Calculated properties

GW (G0W0@PBE) run on marcasite-type osmium diphosphide, uniaxial [010] strain of +0.8% finished: calculated VBM–CBM gap = 0.92 eV [expt.: unstrained OsP2 (Pnnm): band gap 1.2 eV (powder, 300 K, optical reflectance)]
MACE-MPA-0 (machine-learned potential) run on scandium aluminate in R3m finished: lowest ω_opt(Γ) (< 0 if imaginary) = -67.65 cm^-1
DFT (PBEsol) run on ordered Sn0.25Ge0.625Si0.125 in P3m1, biaxially strained by -1.6% in the (0001) plane finished: average in-plane stress (tensile positive) = -2.493 GPa
GFN1-xTB (tight binding) run on AsGaIn3P3 in R3m, +2% biaxial strain in (0001), no Poisson relaxation finished: ΔE vs. the undeformed cell = 8.937 meV/atom, average in-plane stress (tensile positive) = 2.667 GPa
DFT (r2SCAN) run on CdHg2Te3 in C2, uniaxial [100] strain of +3% finished: lowest ω_opt(Γ) (< 0 if imaginary) = 22.36 cm^-1
DFT (PBEsol) run on D022 niobium trialuminide, uniaxial [001] strain of +1.2% finished: lattice parameter a = 3.817 Å, unit cell dimension c = 8.669 Å, volumetric mass density = 4.571 g/cm³, average nearest-neighbour interatomic distance = 2.699 Å, shortest Nb–neighbor distance in the first coordination shell = 2.699 Å, longest Nb–neighbour distance in the first coordination sphere = 2.888 Å [expt.: unstrained NbAl3 (DO22, I4/mmm): density 4.5 g/cm³ (approximate); unstrained NbAl3 (D0_22, I4/mmm): a = 3.841, c = 8.609 Å]
DFT-LDA run on aluminum monoselenide, sheet finished: calculated E_g^dir = 2.593 eV
r²SCAN+SOC run on Al2AsInSb2 in Cm finished: calculated VBM–CBM gap = 0.87 eV
PET-OMat-S (machine-learned potential) run on Cu3In5 in Pm, biaxially strained by -0.5% in the (001) plane finished: ΔE vs. the undeformed cell = 0.183 meV/atom, average in-plane stress (tensile positive) = -0.280 GPa
DFT (PBE) run on zinc-blende aluminum arsenide, uniaxial [001] strain of +1.2% finished: V/N = 23.6 Å3/atom [expt.: unstrained AlAs (F-43m): volume 22.67 Å³/atom (diffraction)]
DFT (PBEsol) run on iron(II) selenide, sheet, under an in-plane biaxial strain of +1% (remark: doubtful; without LO-TO splitting) finished: highest Γ-point phonon frequency = 341 cm^-1
PBE0@PBE run on CaHLiO4Si in P21 finished: calculated VBM–CBM gap = 7.54 eV